DFT results

We ran r2SCAN on CuCdZnO₃ [P3̄m1] and found that its net magnetic moment is 0.17 μB/atom.

When Cu₂AgZn [P4/mmm] is calculated with WC (remark: doubtful), the mean Fermi velocity is 10.33 10⁵ m/s.

We ran r2SCAN+SOC on ordered Mg₀.₄Cd₀.₄Hg₀.₂Te [R3m] (remark: doubtful: it includes the strain energy of another functional's geometry) and found that its formation energy is -0.68 eV/atom.

We ran SCAN0 on RbSiH₃ (rubidium silanide) [P2₁/m] and found that its computed band gap is 3.64 eV.

We ran HISS on LaZnSi [P4/nmm] (same cell size and shape as LaZnAl) and found that its density of states within about 0.2 eV of the Fermi level is 0.665 states/eV per atom.

When TiMoNi₂Zn₂ [P3̄m1] is calculated with r2SCAN, the resistivity times mean free path, ρλ (along c) is 19.70 10⁻¹⁶ Ω m².

We ran HSE12s on white tin (tin) and found that its computed band gap is 0.00 eV. Experimentally, it has a band gap of 0 eV (a metal, no gap).

When B₄PAsSb₂ [I4̄2m] (+3% biaxial strain parallel to (001)) is calculated with LDA, the volume is 15.5 Å³/atom.

We ran WC on Sr2HfO4 [Pbam] (+1.5% biaxial strain in the (001) plane) and found that its computed smallest direct gap is 3.406 eV.

We ran r2SCAN on ordered Hf₀.₇₅Zr₀.₂₅O₂ [I4̄2m] and found that its computed band gap is 5.02 eV.

When CsAu (cesium auride) [Fm3̄m] is calculated with HSE06, the volume is 51.6 Å³/atom. Experimentally, CsAu (Pm-3m) has a volume of 38.60 Å³/atom (293 K, diffraction).

When CsZnTlF₄ [I4mm] (uniaxial strain ∥ [001]: +3%) is calculated with PBEsol (remark: without LO-TO splitting), the highest zone-center phonon frequency is 377 cm-1.

We ran vdW-DF2 on RbSbO₂ [C2/c] and found that its volume is 22.3 Å³/atom.

When ordered MgS₀.₄Te₀.₆ [I4̄m2] (+1.8% [110]/[001] shear strain) is calculated with PBEsol, the energy relative to the unstrained cell is 0.513 meV/atom and the shear stress is 0.322 GPa.

We ran LC-ωPBE on TaNO [I4₁md] (-1.5% biaxial strain parallel to (001)) and found that its computed band gap is 7.88 eV. Experimentally, TaNO (phase not stated) has a band gap of 2.4 eV (n-type).

We ran r2SCAN on LiIrS₂ [P6₃/mmc] and found that its volume is 16.9 Å³/atom.

We ran r2SCAN on CaPtSi [P4/nmm] and found that its density is 7.144 g/cm³, its mean distance to the nearest neighbour is 2.687 Å, its lattice constant a is 4.276 Å, its lattice constant c is 6.693 Å and its mean distance from the Pt site to its 4 nearest neighbours is 2.489 Å.

We ran LDA on PbP₂Te₄ [R3̄m] and found that its elastic constant C33 is 72.21 GPa, its elastic constant C44 is 53.85 GPa, its Poisson's ratio (Hill average) is 0.234 and its hole mass (harmonic mean over directions) is 0.205 m_e.

We ran RS-DDH+SOC on BiSeBr (bismuth selenobromide) [P6₃mc] (+2.25% biaxial strain parallel to (0001)) and found that its computed smallest direct gap is 1.152 eV. Experiment gives BiSeBr (Pnma) a smallest direct gap of 1.54 eV (film, room-temperature photoluminescence peak).

We ran MS-PBEl on VWGe₂Si₂ [P4mm] and found that its volume is 13.8 Å³/atom.

When ordered In₀.₂Ga₀.₈As₀.₄Sb₀.₆ [Imm2] (+2% biaxial strain parallel to (001)) is calculated with HSE06, the volume is 28.2 Å³/atom.

We ran LDA on TaW₂Cr [Imm2] and found that its formation energy is 0.02 eV/atom.

When CdSnAs₂ (cadmium tin arsenide) [P4̄m2] (+2.4% biaxial strain parallel to (001)) is calculated with r2SCAN, the computed band gap is 0.00 eV. Experimentally, unstrained CdSnAs2 (chalcopyrite, I-42d) has a band gap of 0.26 eV (298 K).

When ordered Hf₀.₅Zr₀.₅S₁.₅Te₀.₅ [P3m1] is calculated with HSE06, the computed band gap is 0.00 eV.

When Ca₂AgY [P4mm] (same cell size and shape as Ca₂MgY) is calculated with r2SCAN (remark: doubtful), the electron-phonon coupling constant λ is 0.403.

When SnO [Pmn21] (+1.5% shear strain between [100] and [010]) is calculated with LDA (remark: without LO-TO splitting), the highest zone-center phonon frequency is 480 cm-1.

We ran PBEsol on Sc4Te7Se [Cm] and found that its mean distance from Te to its 4 nearest neighbours is 2.978 Å and its mean distance from Se to its 4 nearest neighbours is 2.885 Å.

We ran rev-vdW-DF2 on AuAl [P6̄m2] and found that its lowest optical phonon at the zone centre (negative if imaginary) is 182.1 cm⁻¹.

We ran HISS on ordered LaGa₀.₅Al₀.₅ [R3m] and found that its computed band gap is 0.00 eV.

When ZnV₂O₆ (zinc metavanadate) [Amm2] (+1% biaxial strain parallel to (001)) is calculated with r2SCAN, the lattice constant a is 5.195 Å, the lattice constant b is 5.433 Å, the lattice constant c is 9.547 Å, the density is 3.244 g/cm³, the mean distance to the nearest neighbour is 1.747 Å and the shortest distance from V to its first shell of neighbours is 1.569 Å. Experiment gives unstrained ZnV2O6 (C2) a density of 4.38 g/cm³ (single crystal, X-ray density).

When InAlAsSb [Pmm2] (-1.2% biaxial strain in the (100) plane) is calculated with GW (G0W0 from HSE06), the computed band gap is 1.25 eV.

We ran LDA on Ba2TiSnSe6 [Fm-3m] and found that its lowest optical phonon at the zone centre (negative if imaginary) is -90.89 cm⁻¹.